Computed values

Within GW (G0W0 from PBEsol), rock-salt TlCl (Fm3̄m, no. 225) is found to have a calculated lowest direct bandgap of 3.400 eV. Experiment gives TlCl (Pm-3m) a smallest direct gap of 3.42 eV.

ZrTiO4 (I41/amd) was studied in GGA-PBEsol, where its calculated lowest direct bandgap equals 3.432 eV. As measured, ZrTiO4 (alloy, Pbcn) has a band gap of 3.65 eV (diffuse reflectance at room temperature).

W2Se3Te (P-6m2) (P3m1 order with 15% unlike pairs) was studied in vdW-DF-C09 (remark: doubtful: it includes the strain energy of another functional's geometry), where its energy relative to the P3m1 ordering with 6% unlike pairs equals 1.313 meV per atom.

Li₂Co₃Ni₃C₂ (P4̄m2, no. 115) (on the lattice of Mg2Co3Ni3C2) was studied in r²SCAN, where its DOS within ~0.2 eV of E_F equals 0.630 states/eV per atom, its spin polarisation of the electronic states near the Fermi level equals -23.66 % and its largest local magnetic moment (spin contribution) equals 1.564 Bohr magnetons.

Cu6Hg3As4S12 (R3) (+3% uniaxial strain along [0001]) was studied in GGA-PBE, where its calculated E_gap equals 0.35 eV.

Ta₂GaC MAX phase (-0.5% uniaxial strain along [0001]) was studied in GGA-PBE, where its DOS within ~0.2 eV of E_F equals 0.398 states/eV per atom, its strain energy per atom equals 0.288 meV per atom and its uniaxial stress (tension positive) equals -0.990 GPa.

Within r2SCANh, BiSbTe2 (P3m1) (-2.4% biaxial strain in the (0001) plane) (remark: doubtful: the gap is so narrow that the bands may be crossed or inverted) is found to have a calculated lowest direct bandgap of 0.056 eV.

NiAs-type MgTe was studied in GGA-PBE, where its mass per unit volume equals 4.729 g/cm³, its average nearest-neighbor distance ⟨d_NN⟩ equals 2.988 Å, its unit cell dimension a equals 4.234 Å, its cell parameter along the c axis equals 6.872 Å and its minimum distance from Mg to any other atom equals 2.988 Å. Measurements on MgTe (wurtzite, P63mc) find a density of 3.85 g/cm³.